When hexagonal MnPtGa [P63/mmc] is calculated with PBE, the spin moment of Mn is 3.61 μB. When alpha-ClIn [#198] is calculated with SCAN, the lattice constant a is 12.357 Å. As measured, ClIn (P213) has a = 12.37 Å (cubic). We ran r2SCAN+U on Ca3Fe2Si3O12 [Ia-3d] and found that its spin moment of Fe is 4.07 μB. We ran revPBE on CdCsGdSe3 [#63] and found that its spin moment of Gd is 6.89 μB. When EuLiPSe4 [#40] is calculated with r2SCAN, the formation energy is -1.1 eV/atom. We ran r2SCAN+D3 on Tl [P63/mmc] and found that its volume is 29 Å³/atom. In experiments on it, the volume is 28.57 Å³/atom (297 K, diffraction). We ran revPBE on HgSb4S8 [C2/c] (remark: it relaxed far from the starting structure) and found that its computed least direct gap is 1.96 eV. When CaCuP2O7 [P21/c] is calculated with RPBE, the static dielectric constant is 10. Experiment gives it a static permittivity of 7.33 (ceramic, microwave frequency).